We ran AM05 on mercury at the indium position in ordered CuIn₀.₅Al₀.₅O₂ (space group R3̄m) (sublattice concentration 1/4) (remark: doubtful: a missing or small moment may come from starting with too little spin, or none) and found that its calculated maximum gap around the Fermi energy is 0.614 eV and its calculated HOMO-LUMO gap is 0.000 eV.

When a (001)-cut slab of aluminum arsenide (~8 Å thick, outermost Al replaced by In) is calculated with PW91, the calculated E_gap is 0.0 eV.

When lithium hydrosulfide (space group Pmc2₁) is calculated with r²SCAN, the lattice parameter a is 6.089 Å, the unit cell dimension b is 3.919 Å and the c is 7.835 Å. As measured, it has a = 6.149, b = 3.938, c = 7.834 Å (diffraction, on the paper's own axes).

We ran GGA-PBEsol on a neutral silicon monovacancy (site 3 of 7) in VW₄Ge₃Si₇ (space group Cm) (calculated in a cell of 30 atoms) and found that its D(E) averaged from about 0.4 eV below to about 0.4 eV above EF is 0.391 states/eV per atom.

When ZrTi₂VC₄ (space group Pmmm) is calculated with GGA-PBE, the lattice parameter a is 3.097 Å, the unit cell dimension b is 4.415 Å and the c is 6.210 Å.

When L11 NiCu(112̄0) (space group R3̄m) (thickness t = 3.7 Å) is calculated with r²SCAN, the D(E) averaged from about 0.2 eV below to about 0.2 eV above EF is 0.697 states/eV per atom, the spin polarisation in the vicinity of the Fermi level is -47.34 % and the largest atomic spin magnetic moment is 0.769 μB.

We ran r²SCAN on a neutral Zr vacancy in Zr2AlC MAX phase (space group P63/mmc) (32-atom cell) and found that its D(E) averaged from about 0.4 eV below to about 0.4 eV above EF is 0.477 states/eV per atom.

When the neutral lithium interstitial in YSc₅N₆ (space group C2/m) (calculated in a cell of 24 atoms) is calculated with GGA-PBE, the largest displacement of a host atom is 0.228 Å.

We ran PBE0@PBE on phenacite-type germanium nitride(0001) (thickness t = 4.7 Å) and found that its calculated E_gap is 2.0 eV.

We ran GGA-PBE on YSc₂Al₂N₅ (space group Immm) and found that its hole effective mass (harmonic mean over directions) is 0.397 m_0.

When cubic Laves phase ScAl₂ is calculated with GGA-PBEsol, the atomic volume is 18 Å³/atom.

When ThPdSn(110) (space group F4̄3m) (thickness t = 11.9 Å) is calculated with GGA-PBEsol, the surface formation energy is 1.5 J m-2.

When neutral antisite gallium on the indium sublattice (site 1 of 4) in ordered In₀.₈Ga₀.₂As₀.₈Sb₀.₂ (space group Cm) (relative to the pure elements, supercell of 30 atoms) is calculated with GGA-PBE (remark: doubtful: it includes the strain energy of another functional's geometry), the energy of formation is -0.3 eV.

We ran PET-OMat-S (machine-learned potential) on half-Heusler HfNiSi and found that its polycrystalline longitudinal sound velocity is 5.576 km s⁻¹, its vt (polycrystal) is 3.205 km s⁻¹ and its ΘD (elastic) is 420.6 K.

We ran GGA-PBEsol on Pb₃SSeTe (space group P3m1) and found that its conduction-band effective mass is 0.12 m_0.

We ran r2SCAN+D3(BJ) on a two-dimensional (2D) nanosheet of ordered InSe₀.₅S₀.₅ (space group P6₃mc) (3-layer stack) (remark: doubtful) and found that its IP is 6.2 eV.

We ran GGA-PBEsol on In₃P₂Sb(100) (space group Imm2) (thickness t = 8.7 Å) and found that its IP is 5.0 eV.

We ran GGA-PBE on Heusler Ni₂MnSn(110) (space group Fm3̄m) (thickness t = 6.4 Å) and found that its net magnetization is 1.1 μB per atom.

We ran PET-MAD-S 1.6 (machine-learned potential) on In4AsN2Sb (space group Pmm2) and found that its bulk modulus is 79 GPa.

When neutral antisite indium on the gallium sublattice (site 2 of 3) in InGa₃Al₂N₆ (space group P3m1) (relative to the pure elements, supercell of 36 atoms) is calculated with PET-MAD-S 1.6 (machine-learned potential), the energy of formation is 1.4 eV.

When B2 TiZn is calculated with WC, the calculated HOMO-LUMO gap is 0.000 eV.

We ran r²SCAN on SnSeS(110) (space group Imma) (thickness t = 13.3 Å) and found that its surface formation energy is 0.3 J m-2.

We ran GGA-PBEsol on beta-InGaO₃(100) (thickness t = 6.3 Å) and found that its EA is 4.8 eV.

We ran HSE on LiNbF6 (space group R-3) and found that its calculated maximum gap around the Fermi energy is 7.330 eV and its calculated HOMO-LUMO gap is 7.330 eV.